| Crystal | Symmetry | System | experimental value | Method | Remark | Result |
|---|---|---|---|---|---|---|
| CoIrNi2Si8 | #166 | -2% uniaxial strain along [0001] | - | PBEsol | - | density of states within about 0.4 eV of the Fermi level 0.210 states/eV per atom; energy relative to the unstrained cell 4.376 meV/atom; uniaxial stress, positive in tension -5.433 GPa |
| Cs4CaMn3F12 | R-3m | - | - | PBE+U | - | magnetic moment 0.25 μB per atom |
| W3MoIr2Cu2 | #6 | +3% biaxial strain in the (010) plane | - | r2SCAN | - | volume 15.0 Å³ per atom |
| Fe2CoNi | Pmmm | +1% uniaxial strain along [010], other dimensions held | - | LAK | - | magnetic moment 2.01 μB per atom |
| YAl5N6 | #156 | +1.5% biaxial strain in the (11-20) plane | - | PET-OMat-S+D3(BJ) (machine-learned potential) | - | volume 11.7 Å³ per atom |
| TiW | P21/m | +0.5% biaxial strain in the (001) plane | - | PET-MAD-S 1.6 (machine-learned potential) | - | volume 16.3 Å³ per atom |
| CaZrCd4Sb4 | #10 | - | - | PBEsol | - | volume 26.4 Å³ per atom |
| 2H-tungsten diselenide | #194 | +3% uniaxial strain along [11-20], other dimensions held | unstrained WSe2 (2H, P63/mmc): band gap 1.3 eV (time-resolved ARPES) | LDA | - | calculated band gap 0.82 eV |
| SnSiC2 | #115 | +1.6% biaxial strain in the (001) plane | - | MACE-MPA-0 (machine-learned potential) | - | energy relative to the unstrained cell 4.557 meV/atom; mean in-plane stress, positive in tension 3.387 GPa |
| BaNaZn2Ge2 | #187 | - | - | MACE-MPA-0 (machine-learned potential) | doubtful: it relaxed to a cell whose proportions differ from the given one's by over 8% | bulk modulus 36 GPa |
| Nb4W3Mo | Pm | -4.5% biaxial strain in the (001) plane, other dimensions held | - | PBE | - | density of states within about 0.2 eV of the Fermi level 0.535 states/eV per atom; energy relative to the unstrained cell 124.7 meV/atom; mean in-plane stress, positive in tension -29.12 GPa |
| Ga3AlO6 | #8 | -0.75% biaxial strain in the (010) plane | - | PBEsol | - | longest distance from Al to its first shell of neighbours 1.801 Å; strain normal to the (010) plane 0.448 % |
| GeGa2Se2Te2 | #119 | on the lattice of GeSb2Se2Te2 | - | r2SCAN | - | mean distance to the nearest neighbour 2.773 Å; mean distance from the Ga site to its 6 nearest neighbours 2.880 Å |
| WSeTe | - | two-dimensional crystal, +4.8% biaxial strain in its plane | - | r2SCAN | without LO-TO splitting | highest zone-center phonon 265 cm⁻¹ |
| Sc2BiAlO6 | R3 | +4.5% shear strain between [11-20] and [0001] | - | PBE | - | mean distance to the nearest neighbour 2.015 Å; shortest distance from Sc to its first shell of neighbours 2.050 Å; longest distance from Sc to its first shell of neighbours 2.313 Å |
| cubic SrTiO3 | Pm-3m | +3% uniaxial strain along [111] | unstrained SrTiO3 (cubic perovskite, Pm-3m): smallest direct gap 3.75 eV (Γ-Γ) | GW (G0W0@PBE) | - | calculated smallest direct gap 3.381 eV |
| GaInNSb | #160 | - | - | LDA | - | density of states within about 0.2 eV of the Fermi level 0.221 states/eV per atom |
| TiO2 | P42/mnm | on the lattice of SnO2 | unstrained TiO2 (rutile, P42/mnm): shear modulus 111 GPa; unstrained TiO2 (tetragonal): Young's modulus 280 GPa | PET-OMAD-S+D3(BJ) (machine-learned potential) | - | shear modulus (Hill average) 78.82 GPa; Young's modulus (Hill average) 186.8 GPa; elastic constant C11 145.3 GPa; elastic constant C12 39.90 GPa; elastic constant C13 83.53 GPa; elastic constant C33 245.8 GPa |
| In2GaAlN4 | #82 | - | - | PBEsol | - | lattice constant a 4.727 Å; lattice constant c 9.276 Å; density 6.126 g/cm³; mean distance to the nearest neighbour 1.970 Å |
| Zr5C2N3 | #166 | - | - | SCAN | - | density of states within about 0.2 eV of the Fermi level 0.236 states/eV per atom |
| CdNiO2 | #166 | - | - | PBE | - | formation energy -0.75 eV per atom |
| Sn7Si5 | #156 | at 1 GPa | - | GFN1-xTB (tight binding) | - | volume 27.5 Å³ per atom |
| SnGeC3 | R3m | - | - | PBEsol | - | calculated band gap 0.00 eV |
| thallium tantalum selenide | #217 | on the lattice of Tl3VSe4 | - | PBEsol | - | mean distance to the nearest neighbour 2.671 Å; mean distance from the Ta site to its 4 nearest neighbours 2.394 Å |